Simulation summary

crystal & space group & system & method & remark & result & measured \\
\hline
L12 PdCu3 & - & optimized from Pm-3m input geometry & PBE & - & near-Fermi-level density of states (DOS, window half-width ≈ 0.2 eV) 0.369 states/eV per atom; ΔE relative to P4/mmm (form 1) 3.14 meV per atom & - \\
CdS & No. 186 & cell parameters taken from CdSe & r2SCAN+SOC & - & min. optical phonon freq. at Γ (imag. as negative) 50.32 cm^-1 & - \\
Au3Cu5Sn8 & P-3m1 & - & vdW-DF-cx & - & calculated electronic band gap 0.00 eV & - \\
AlGaP2 & No. 156 & - & r2SCAN+rVV10 & - & atomic volume 20.2 Å3/atom & - \\
ScGa2AlO6 & No. 146 & - & PBE & without LO-TO splitting & highest-frequency Γ mode without LO–TO splitting 656 cm^-1 & - \\
CuAu-ordered InGaSb2 & No. 115 & [100]–[001] shear strain: +3.6% & r²SCAN & without LO-TO splitting & highest-frequency Γ mode without LO–TO splitting 206 cm^-1 & - \\
δ′-NbN & No. 194 & -1% [0001] uniaxial strain & r²SCAN & - & near-Fermi-level density of states (DOS, window half-width ≈ 0.2 eV) 0.186 states/eV per atom; Fermi-surface average of v_F 4.576 10⁵ m/s; E_strain 2.073 meV per atom; longitudinal stress in uniaxial tension (+) or compression (−) -5.843 GPa & - \\
rock-salt PbS & - & +1.2% [001] uniaxial strain & r²SCAN & - & calculated electronic band gap 0.70 eV & unstrained PbS (Fm-3m): band gap = 0.41 eV (powder, diffuse reflectance) \\